DFT results

* alpha-cristobalite GeO₂ in P4₁2₁2, neutral Vac_{Ge} center, 24-atom supercell: PBEsol net spin moment of the cell 4 μB, largest spin moment on one atom 0.606 μB
* AgCuHgSiS4 in I-4: LDA calculated smallest direct gap 0.266 eV
* (112̄0)-oriented C1 N1 Ta2 surface in P3m1, thickness t = 8.1 Å: PBEsol density of states within about 0.2 eV of the Fermi level 0.447 states/eV per atom
* H1 Se2 Y1, neutral Vac_{Y} center in a sheet, 32-atom supercell: r2SCAN (remark: doubtful) electron affinity 5.18 eV
* (110)-oriented L10 CoNi surface in P4/mmm, thickness t = 8.6 Å: rMGGAC net magnetic moment 1.35 μB per atom
* Cu3 Ni5 in R3̄m: PBEsol density of states within about 0.4 eV of the Fermi level 1.340 states/eV per atom, spin polarisation near the Fermi level -36.79 %, largest spin moment on one atom 0.420 μB
* Ag7 Au3 Sn1 in P3m1, neutral Ag_{Au} center, 33-atom supercell: HSE06 density of states within about 0.4 eV of the Fermi level 0.239 states/eV per atom
* (100)-oriented In5 Sr1 surface in Cmmm, thickness t = 9.4 Å: r2SCAN+SOC work function 3.71 eV
* Ge1 N2 Sn1 in Ima2: AFQMC cohesive energy 4.273 eV/atom
* Co1 Rh2 W1 in Ama2, neutral Vac_{W} center, 32-atom supercell: HSE06 density of states within about 0.4 eV of the Fermi level 0.349 states/eV per atom, spin polarisation near the Fermi level -10.14 %, net spin moment of the cell 13.4 μB, largest spin moment on one atom 2.139 μB
* Bi6 Cl1 I1 O8 in I4/mmm: MACE-MPA-0 (machine-learned potential) bulk modulus 68 GPa
* N2 Sb1 U2 in I4/mmm: PBEsol lattice constant a 3.818 Å, lattice constant c 12.10 Å, density 11.78 g/cm³, mean distance to the nearest neighbour 2.439 Å, mean distance from Sb to its 22 nearest neighbours 3.571 Å [expt.: a = 3.893, c = 12.319 Å (diffraction), density 11.116 g/cm³ ((Na0.25Bi0.75)2O2Cl type, X-ray density)]
* (010)-oriented Ag1 O6 Sr5 surface in C2/m, thickness t = 15.8 Å: HSE06 (remark: doubtful: it includes the strain energy of another functional's geometry) surface energy 0.90 J/m²
* As2 Sc3 Te1 in I4/mmm, neutral Scᵢ center, 30-atom supercell: r2SCAN largest shift of a host atom 0.460 Å
* Cd2 S3 Te1 Zn2 in Pm, neutral Vac_{S} center (site 1 of 3), 32-atom supercell, elemental reference states: MACE-MPA-0 (machine-learned potential) formation energy 3.14 eV
* KRhSe2 in P-3m1, (11-20) surface, 9.6 Å film: PET-MAD-S 1.6 (machine-learned potential) surface energy 0.74 J/m²
* Nb3Sb2Te5 in I-43m: HSE06 calculated widest gap near the Fermi level 1.273 eV, calculated gap between filled and empty levels 1.273 eV
* MgNi2P2 in I4/mmm, Al substituting for Ni, 1 in 10: r2SCAN+rVV10 substitution energy 1.37 eV
* ZrPtSi2 in Cmcm, (001) surface, 7.8 Å film: r2SCAN+SOC work function 4.45 eV
* In3 Ru1, slab cut parallel to the (100) plane, ~10 Å thick: vdW-DF work function 3.84 eV
* Pt9 Y1 Zr2 in P4/mmm: HISS density of states within about 0.4 eV of the Fermi level 0.271 states/eV per atom
* MoNi5 in F-43m, Pb substituting for Mo, 1 in 4: PBEsol density of states within about 0.4 eV of the Fermi level 1.139 states/eV per atom
* Pt1 Si2 Zr2 in P4/mbm, Au_{Pt} center, 1/6 substitution: PET-OMat-S (machine-learned potential) substitution energy 1.48 eV
* SrCaSi in P31m, Ga substituting for Si (next to 6 Ca and 3 Sr), 1 in 9: PBEsol (remark: doubtful) net spin moment of the cell 0.160 μB, largest spin moment on one atom 0.005 μB
* perovskite YGaO3 in Pnma, Ge substituting for O (4-fold site), 1 in 24: PBEsol substitution energy 9.32 eV
* (101)-oriented Fe5 Pd4 Pt1 surface in P4/mmm, thickness t = 10.6 Å: HSE06 (remark: doubtful: it includes the strain energy of another functional's geometry) surface energy 1.68 J/m²
* (110)-oriented LiVSi₂O₆ pyroxene surface, thickness t = 12.5 Å: HSE06 surface energy 0.79 J/m²
* (001)-oriented S1 Sn1 surface in P2₁2₁2₁, thickness t = 8.3 Å: WC electron affinity 3.78 eV [expt.: S1 Sn1 (Pnma): electron affinity 3.65 eV (single crystal, 300 K, XPS and IPES)]
* (100)-oriented Co1 Si2 Ta1 Zr1 surface in I4̄m2, thickness t = 7.5 Å: PET-OMat-S (machine-learned potential) surface energy 1.87 J/m²
* (100)-oriented Ge1 O4 Sn1 surface in Pmmm, thickness t = 7.6 Å: PBEsol ionization potential 6.56 eV
* S8 Sn3 Zr1 in P3m1, In_{Sn} center (site 1 of 3), 1/9 substitution: TASK net spin moment of the cell 1 μB, largest spin moment on one atom 0.105 μB
* Cd1 Se2 Zn1 in Pmn2₁: PBEsol volume 25.0 Å³ per atom